{"compound": "ordered Zn₀.₅Cd₀.₅Te", "space_group": "P4̄m2", "method": "DFT-r2SCAN", "highest Γ-point phonon frequency of the simulation cell [cm-1]": 168.1, "mixing energy relative to CdTe and ZnTe in the F4̄3m structure [meV atom⁻¹]": 12.77}
{"compound": "Zr₆CN₅", "space_group": "P3̄m1", "system": "on the lattice of Ti6CN5", "method": "DFT-r2SCAN", "electron-phonon resistivity at 300 K [μΩ·cm]": 8}
{"compound": "ordered Sn₀.₂₅Ge₀.₇₅O", "space_group": "I4mm", "method": "rVV10", "highest Γ-point phonon frequency of the simulation cell [cm-1]": 517.7}
{"compound": "SbInO3", "space_group": "Pnma", "method": "DFT-PBEsol", "one-third of the trace of the high-frequency dielectric tensor": 6.266, "polarization-averaged long-wavelength refractive index": 2.503}
{"compound": "Ag₂Al₂STeSe₂", "space_group": "C2", "method": "TASK", "effective mass of electrons [m_e]": 0.21}
{"compound": "KGaSnS₄", "space_group": "I4̄", "system": "-1.5% biaxial strain in the (001) plane", "method": "DFT-PBEsol", "strain-induced change in total energy [meV atom⁻¹]": 1.544, "average in-plane stress (tensile positive) [GPa]": -0.591}
{"compound": "Pb₂Zn₂S₃Te", "space_group": "Pm", "system": "on the lattice of Pb2Cd2S3Te", "method": "DFT-HSE06", "theoretical smallest valence-to-conduction band gap at the same k-point [eV]": 2.128}
{"compound": "Sr₂H₄SeS₃", "space_group": "Cm", "system": "-3% uniaxial strain along [001], other dimensions held", "method": "PET-OMat-S+D3(BJ) (machine-learned potential)", "strain-induced change in total energy [meV atom⁻¹]": 2.315, "uniaxial tensile stress (negative in compression) [GPa]": -1.138}
{"compound": "Nb₂SiSb₃", "space_group": "P4̄m2", "method": "DFT-PBEsol", "V/N [Å^3/atom]": 20}
{"compound": "NaTlTe₂", "space_group": "P4̄m2", "method": "HSE12s", "theoretical band gap [eV]": 0.7}
{"compound": "RbAuSeTe2", "space_group": "C2/c", "method": "DFT-r2SCAN", "formation energy per atom [eV atom⁻¹]": -0.5}
{"compound": "lanthanum orthotantalate (LaTaO₄)", "space_group": "I4₁/a", "system": "+3.6% biaxial strain in the (001) plane", "method": "DFT-PBEsol", "remark": "without LO-TO splitting", "highest-frequency Γ mode without LO–TO splitting [cm-1]": 791, "measured": "unstrained LaTaO4 (P21/c): highest zone-centre phonon = 832 cm⁻¹ (polycrystal, 97.5% dense, infrared reflectivity fit)"}
{"compound": "Ag₂PbSe₂Te", "space_group": "Cmc2₁", "method": "DFT (LDA)", "formation energy per atom [eV atom⁻¹]": 0.0}
{"compound": "Mg2PbS3", "space_group": "P-3m1", "method": "r2SCAN+D3(BJ)", "formation energy per atom [eV atom⁻¹]": -1.4}
{"compound": "N", "space_group": "P63/mmc", "method": "rVV10", "remark": "without LO-TO splitting", "highest-frequency Γ mode without LO–TO splitting [cm-1]": 2414, "measured": "N2 (Pa-3): highest zone-centre phonon = 2328 cm⁻¹ (Raman)"}
{"compound": "ordered Hf₀.₅Zr₀.₅Zn", "space_group": "P4mm", "method": "DFT-HSE06", "DOS within ~0.2 eV of EF [states/eV per atom]": 0.582, "average Fermi velocity [10⁵ m/s]": 4.139}
{"compound": "Mo3S4Se2", "space_group": "P3m1", "system": "on the lattice of Zr3S4Se2", "method": "PBEsol+DMFT", "maximum dynamically screened moment of a d shell in the paramagnetic state [μ_B]": 1.561, "instantaneous d-shell moment (maximum over sites) [μ_B]": 2.292, "mass enhancement factor": 2.584}
{"compound": "Y₆P₃TeSe₂", "space_group": "C2/m", "method": "vdW-DF3-opt1", "DOS within ~0.4 eV of EF [states/eV per atom]": 0.342}
{"compound": "InAsSSe₃", "space_group": "P1", "method": "optB88-vdW", "harmonic average of the effective mass of holes over crystal directions [m_e]": 0.314}
{"compound": "RbCs₃KF₅", "space_group": "Cm", "method": "DFT-HSE06", "bulk elastic modulus [GPa]": 24}
{"compound": "Cs₃KH₄S₄", "space_group": "R3m", "method": "DFT-HSE06", "theoretical band gap [eV]": 4.1}
{"compound": "Ba2PdGe", "space_group": "R3m", "method": "PET-OMat-S (machine-learned potential)", "formation energy per atom [eV atom⁻¹]": -0.6}
{"compound": "BeCN2", "space_group": "I-4m2", "method": "PET-OMat-S (machine-learned potential)", "elastic tensor component C44 [GPa]": 10.97, "ν (Hill average)": 0.358}
{"compound": "PbPtO₄", "space_group": "P2/m", "method": "DFT-PBEsol", "remark": "without LO-TO splitting", "highest-frequency Γ mode without LO–TO splitting [cm-1]": 649}